Calculated properties

r2SCAN predicts that Cu2Mn2Li3P3 [I4mm] has an average volume per atom of 14 Å³/atom.
r²SCAN+rVV10 predicts that DyB2O4Cl [P-1] has a shear modulus of 42.6 GPa.
r2SCAN predicts that Ti2Cs2Sb2O [C2/m] (remark: the magnetic order is undecided) has a magnetic moment of 0.3 μB/atom.
r²SCAN+rVV10 gives Cs2NbVBr6 [P-3m1] a mass per unit volume of 4.76 g cm⁻³, a decomposition energy (negative if stable) of 42 meV atom⁻¹ and an E_coh of 3.73 eV/atom.
r2SCAN gives Ni5Si2B [I4/mcm] a formation energy per atom of -0.4 eV/atom.
PBEsol, from the elastic constants predicts that TlRbS [C2/m] has a polycrystalline P-wave velocity V_P of 1.89 km s⁻¹, a S-wave velocity V_S of the polycrystalline aggregate of 1.16 km s⁻¹ and an elastic Debye temperature of 110 K.
GW (G₀W₀@HSE06) gives tantalum oxide dichloride [C2/m] a theoretical electronic band gap of 2.7 eV.
PBE gives HfTa2Rh4Al [P4/mmm] a formation energy per atom of -0.7 eV/atom.
r2SCAN predicts that Ni3LiCs4O8 [Amm2] (remark: the magnetic order is undecided) has a magnetic moment of 0.0 μB/atom.
r²SCAN+U predicts that tavorite-type lithium iron fluorosulfate has a (V_filled − V_empty)/V_empty for Li insertion of 7.3 %, an average potential vs. Li metal for complete Li removal of 3.50 V, a mean binding energy of lithium in the compound of 3.50 eV/atom and an average voltage for complete lithium deintercalation of 3.50 V.
HSEsol gives HgGa2S4 [I-4] a theoretical electronic band gap of 2.7 eV. As measured, it has a band gap of 2.84 eV (defect chalcopyrite, 298 K).
r²SCAN+rVV10 predicts that CdZnSe2 [I-42d] has a formation energy per atom of -0.8 eV/atom.
r²SCAN+rVV10 predicts that α-lead tin fluoride has a theoretical direct band gap of 3.79 eV. Experiment gives PbSnF4 (fluorite, Fm-3m) a band gap of 3.5 eV (quenched to room temperature).
HSE06 gives ThPbO4 [I41/a] a magnetic moment of 0.0 μB/atom.
r²SCAN+U gives CrNiBi2O6 [R3] a mass per unit volume of 8.67 g cm⁻³, a decomposition energy (negative if stable) of 61 meV atom⁻¹ and a D(E_F) of 0.25 per eV per atom.
r²SCAN+D4 gives GaAuCl5 [C2] an average volume per atom of 29 Å³/atom.
PBE predicts that Sn3La5 [I4/mcm] has a formation energy per atom of -0.7 eV/atom.
HSE06 predicts that LuTlF6 [P-6] has a theoretical electronic band gap of 5.1 eV.
r²SCAN+U gives Fe2Sr4O7 [C2/m] an average volume per atom of 14 Å³/atom.
HSE06 gives wurtzite InP [P63mc] a magnetic moment of 0.0 μB/atom.
PBE predicts that WRbF7 [R3] has an average volume per atom of 17 Å³/atom.
a Pourbaix diagram (r²SCAN, with tabulated energies of ions and oxides) predicts that CaTiSiO5 [C2/c] has a log10 solubility (mol/kg) at pH 13 and 1 V of -4.1.
r2SCAN predicts that MnCo2Se4 [Fd-3m] has a mass per unit volume of 6.15 g cm⁻³, a decomposition energy (negative if stable) of 28 meV atom⁻¹ and an E_coh of 3.74 eV/atom.
PBEsol gives ZnCo3H [R3m] a magnetic moment of 0.0 μB/atom.
r²SCAN+D4 predicts that C3NCl [P21/m] has a formation energy per atom of 0.7 eV/atom.
HSE06 gives Cs3Sb7 [P63] a theoretical electronic band gap of 1.7 eV.
PBE predicts that YCo2B6 [Immm] has a magnetic moment of 0.0 μB/atom.
r²SCAN+D4 gives Hg6O3Br [P-1] a theoretical electronic band gap of 1.5 eV.
r2SCAN predicts that copper aluminum disulfide [P21/c] has a theoretical electronic band gap of 1.1 eV. When CuAlS2 (chalcopyrite, I-42d) is measured, the band gap is 3.5 eV (direct).
r²SCAN+U gives NiDy2KO5 [Immm] (remark: 4f moments left out) an E(lowest non-FM order) − E(FM) of 11 meV per magnetic atom.
PBE gives ZrO2 [Pca21] an incompressibility of 181 GPa. Experimentally, ZrO2 (phase not stated) has a bulk modulus of 212 GPa.
r²SCAN+U predicts that CrCo3Li4O8 [P-3m1] has an average volume per atom of 8 Å³/atom.